Within WC, Ni2 Si2 V1 [#139] is found to have a cell volume per atom of 12.3 Å3/atom. Within DFT (PBEsol), Hf1 N8 Nb6 Zr1 [#69] is found to have a cell volume per atom of 10.7 Å3/atom. Within r2SCAN meta-GGA, Cd1 Cs1 Mg3 P3 [#25] is found to have a cell volume per atom of 25.4 Å3/atom. Hf1 La1 [#221] was studied in PET-MAD-S 1.6 (machine-learned potential), where its cell volume per atom equals 28.0 Å3/atom. V11Mo [Immm] (+0.75% uniaxial strain along [010]) was studied in SevenNet-l3i5 (machine-learned potential), where its cell volume per atom equals 13.7 Å3/atom. Within r2SCAN meta-GGA, L12 Fe3Ga [#221] (-0.75% axial strain in the [111] direction) is found to have a cell volume per atom of 12.2 Å3/atom. In the lab, unstrained Fe3Ga (Pm-3m) shows a volume of 12.67 Å³/atom (diffraction). C32H22CuN8O4S4 [P1] (at 4 GPa) was studied in rVV10, where its cell volume per atom equals 9.5 Å3/atom. Measurements on C32H22CuN8O4S4 (P1) at ambient pressure find a volume of 11.68 Å³/atom (293 K, diffraction). Co1 Pb8 [#189] was studied in DFT (PBEsol), where its cell volume per atom equals 27.4 Å3/atom. Within rVV10, MnCo3 [P-6m2] (remark: doubtful) is found to have a cell volume per atom of 10.8 Å3/atom. rock-salt CoN was studied in r2SCAN meta-GGA, where its cell volume per atom equals 7.9 Å3/atom. Al1 Pt3 [#221] (+1.6% biaxial strain parallel to (110)) was studied in vdW-DF3-opt2, where its cell volume per atom equals 15.1 Å3/atom. Within rSCAN, Ga1 Ge1 Mn1 [#129] (+1.2% biaxial strain parallel to (001)) (remark: doubtful) is found to have a cell volume per atom of 15.4 Å3/atom.